AgLa (Pm-3m) / MACE-MPA-0 (machine-learned potential) / volume: 28.1 Å³ per atom [experiment: volume = 26.58 Å³/atom (diffraction)]